First-principles data

SnGaSe3 [P-31m], (0001) plane strained biaxially by +0.75% / r2SCAN+rVV10 (remark: doubtful: the gap is so narrow that the bands may be crossed or inverted) / calculated bandgap energy: 0.13 eV
TiHfWO6 [P1] / r2SCANh (remark: doubtful) / calculated bandgap energy: 1.54 eV
Al2GaN3 [P-3m1], uniaxially strained by +2% along [11-20], zero transverse strain / HSE06 / calculated bandgap energy: 3.94 eV [lab value: Al2GaN3 (alloy, P63mc): band gap 4.87 eV (film, optical transmittance and reflectance)]
Mg2PbS3 [P-3m1] / HSE06 / calculated bandgap energy: 1.85 eV
TaCs2OBr5 [I4mm] / RS-DDH / calculated bandgap energy: 4.37 eV
NbWC2 [Pmm2] / HISS / calculated bandgap energy: 0.00 eV
NbAs2 (niobium diarsenide) [C2/m], (001) plane strained biaxially by +1.5% / r2SCANh+SOC (remark: doubtful) / calculated bandgap energy: 0.15 eV [lab value: unstrained NbAs2 (C2/m): band gap 0 eV (a metal, no gap)]
Mo5Ta [Cmmm] / HISS / calculated bandgap energy: 0.00 eV
Ru3TaGe2 [P4/mmm], [001] axis strained uniaxially by +1.6% / HSEsol / calculated bandgap energy: 0.00 eV
LaGaAl3 [I4mm] / HSE06 / calculated bandgap energy: 0.00 eV
β′-molybdenum(VI) oxide [P21/c], (001) plane strained biaxially by -1% / PBEsol / calculated bandgap energy: 1.46 eV [lab value: unstrained MoO3 (orthorhombic layered, Pnma): band gap 3.0 eV]
Zn2CdMgBa2Se6 [C2/m], (010) plane strained biaxially by -1.6% / mBJ / calculated bandgap energy: 2.72 eV
TaTi5C6 [P-3m1] / HSE06 / calculated bandgap energy: 0.00 eV
CdBaAsH [P4/nmm] / HSE06 / calculated bandgap energy: 1.48 eV
AlLaPAs [Cm] / HISS+SOC / calculated bandgap energy: 0.83 eV
NaHgSbS4 [I-4] / HSE06 / calculated bandgap energy: 2.68 eV